intermetallic NiPd2 in C2/m, No. 12 (pressurized to 16 GPa) was studied in WC, where its magnetic moment per atom equals 0.44 μB/atom. VTi3S4Te4 in P3m1, No. 156 was studied in DFT (LDA), where its magnetic moment per atom equals 0.06 μB/atom. Within vdW-DF-cx, Co6BPb2 in P-62m, No. 189 is found to have a magnetic moment per atom of 0.72 μB/atom. Within DFT-r2SCAN, post-perovskite diiron trioxide ((001) in-plane biaxial strain of -2.4%) is found to have a magnetic moment per atom of 1.96 μB/atom. When unstrained Fe2O3 (γ) is measured, the saturation moment per atom is 0.46 μB. Within optPBE-vdW, Sn3PtNi12 in P4/mmm is found to have a magnetic moment per atom of 0.06 μB/atom. intermetallic Fe6CoPtNi4 in Amm2, No. 38 was studied in DFT-HSE06, where its magnetic moment per atom equals 1.95 μB/atom. Within DFT-r2SCAN, Tl2MnSiS4 in I-42m (on the lattice of Tl2MnSiSe4) is found to have a magnetic moment per atom of 0.00 μB/atom. Within LDA+U, CuCoP2O7 in C2, No. 5 (pressurized to 8 GPa) (remark: doubtful) is found to have a magnetic moment per atom of 0.36 μB/atom. intermetallic MnPt3 in P4/mmm, No. 123 (+2.4% biaxial strain parallel to (001), zero out-of-plane strain) was studied in DFT-r2SCAN, where its magnetic moment per atom equals 0.00 μB/atom. As measured, MnPt3 (Pm-3m) has a net moment of 1.01 μB/atom (give or take 0.08, on a bulk sample). NdAs2O4Cl in P4/mmm, No. 123 was studied in DFT-r2SCAN, where its magnetic moment per atom equals 0.37 μB/atom. Eu2Pd2Al in Fdd2 was studied in DFT-PBEsol, where its magnetic moment per atom equals 2.78 μB/atom. the zinc europium antimonide Zn2EuSb2 in P-3m1, No. 164 was studied in PBEsol+SOC, where its magnetic moment per atom equals 1.38 μB/atom. In experiments on it, the saturation moment per atom is 1.318 μB (trigonal, single crystal, in a saturating field, 1.72 K, SQUID magnetisation).